Comparing methods with experiment: volume

K2SrNb6Cl18 (R-3). Calculations give 25.16 Å³/atom with HSE06 and 24.67 Å³/atom with r2SCAN. Experiment gives 24.00 Å³/atom (273 K, diffraction).

(C8H14N2)Br2 (P-1). Calculations give 9.7 Å³/atom with r2SCAN+rVV10 and 11.15 Å³/atom with r2SCAN+D4. Measurements give 10.23 Å³/atom (293 K, diffraction).

La2Zn5Pb (Cmcm). Calculations give 21.94 Å³/atom with r2SCAN. Experiment gives 21.98 Å³/atom (200 K, diffraction).

C8H12O2 (P21/c). Calculations give 7.32 Å³/atom with r2SCAN+rVV10. In the lab it is 8.02 Å³/atom (223 K, diffraction).

C6H14N4 (C2/c). Calculations give 8.11 Å³/atom with r2SCAN+rVV10. In the lab it is 8.75 Å³/atom (120 K, diffraction).

MgBe2N2 (P-3m1). Calculations give 7.736 Å³/atom with CHGNet 0.3.0 (machine-learned potential), 7.72 Å³/atom with PBE, 7.57 Å³/atom with r2SCAN, 7.343 Å³/atom with LDA and 7.469 Å³/atom with PET-OMat-S+D3(BJ) (machine-learned potential). In the lab it is 7.70 Å³/atom (diffraction).

PtC8H12S4 (P-1). Calculations give 11.15 Å³/atom with r2SCAN+rVV10. Measurements give 11.54 Å³/atom (100 K, diffraction).

C6HF3N4 (P212121). Calculations give 12.39 Å³/atom with r2SCAN+rVV10. Experiment gives 13.06 Å³/atom (110 K, diffraction).

CaHgPb (P63/mmc). Calculations give 27.51 Å³/atom with r2SCAN+rVV10, 28.49 Å³/atom with r2SCAN and 26.82 Å³/atom with PBEsol. In the lab it is 25.62 Å³/atom (diffraction).

Ta4S9Br8 (I4mm). Calculations give 27.01 Å³/atom with r2SCAN+rVV10. Measurements give 27.03 Å³/atom (295 K, diffraction).

C9H10N2OS (P21). Calculations give 9.8 Å³/atom with r2SCAN+rVV10. In the lab it is 10.15 Å³/atom (100 K, diffraction).

C10H22Cl6Ga2Se2 (P-1). Calculations give 12.22 Å³/atom with r2SCAN+rVV10. In the lab it is 12.73 Å³/atom (120 K, diffraction).